Calculated properties

Crystal & Space group & System & Method & Result & expt. \\
\hline
ordered Mg0.125Cd0.875Se0.125Te0.875 & Pmm2 & - & DFT (PBEsol) & hole effective mass (harmonic mean over directions) 0.175 m0 & - \\
C10H14MgN4O8 & P-1 & - & PET-MAD-S 1.6+D3(BJ) (machine-learned potential) & average volume per atom 9 Å³/atom & volume = 9.69 Å³/atom (293 K, diffraction) \\
NaLi2Ba3SbBi2 & Imm2 & - & vdW-DF & electron band mass 0.27 m0 & - \\
CVMo & P3m1 & - & WC & computed energy gap 0.0 eV & CVMo (hexagonal): band gap = 0 eV (a metal, no gap) \\
Li4OBr2 & I4/mmm & +2% biaxial strain in the (110) plane, other dimensions held & r²SCAN-L & electron band mass 0.46 m0 & - \\
CoCrF6 & R-3 & - & r²SCAN+rVV10 & largest atomic spin magnetic moment 3.057 μ_B & - \\
ordered GaAs0.4Sb0.6 & R3m & - & DFT (PBEsol) & heat of formation -0.2 eV/atom & - \\
CsTiSe2 & C2/c & -1% biaxial strain in the (100) plane & WC & magnetic moment per atom 0.2 μB/atom & - \\
ordered Cd0.6Zn0.4Te & Cm & -1.6% biaxial strain in the (100) plane & bond-order (force field) & E(ε) − E(0) 3.810 meV per atom; mean in-plane normal stress in the tension-positive convention -1.223 GPa & - \\
Fe3Co2Pt6Ni & Amm2 & at 3 GPa & DFT (r2SCAN) & magnetic moment per atom 1.4 μB/atom & - \\
SrYAuS3 & C2/m & - & MACE-MPA-0+D3(BJ) (machine-learned potential) & Debye temperature derived from elastic moduli 273.8 K & - \\
Ag2AlCuSc4 & R-3m & - & PET-OMat-S (machine-learned potential) & bulk elastic modulus 80 GPa & - \\